Calculations on SnSiGe₂O₈ in C2, monoclinic with PBEsol yield a static relative permittivity of 5.8.
With PBE, we obtain for HfZrTi₂O₈ in P2, monoclinic a static relative permittivity of 37.4.
With PBE, we obtain for AlBN₂ in P4̄m2, tetragonal a static relative permittivity of 10.6.
Calculations on PbSb₂O₆ in P3̄1m, trigonal with PBE yield a static relative permittivity of 17.5.
Calculations on rhombohedral ScF₃ in R3̄c, rhombohedral with PBEsol yield a static relative permittivity of 8.3.
With PBE, we obtain for TiSnP₂N₆ in Imm2, orthorhombic (remark: doubtful) a static relative permittivity of 14.7.
Calculations on ScInSi₂O₇ in C2, monoclinic with PBE yield a static relative permittivity of 10.0.
Calculations on Sc₂YInO₆ in R3, rhombohedral with LDA yield a static relative permittivity of 16.6.
With r2SCAN, we obtain for Y2Sc2In3N7 in Imm2 a static relative permittivity of 74.4.
Calculations on Pb₂ZrTiO₆ in Pmm2, orthorhombic with PBE yield a static relative permittivity of 144.5. In experiments on PbZr0.5Ti0.5O3 (alloy, P4mm), the static permittivity is 641 (298 K, capacitance bridge).
With PBE, we obtain for Be₂Cd₂Se₃Te in Pmm2, orthorhombic (remark: doubtful) a static relative permittivity of 11.0.
With PBE, we obtain for Cd₂Sn₃O₈ in C2/m, monoclinic (remark: doubtful) a static relative permittivity of 11.1.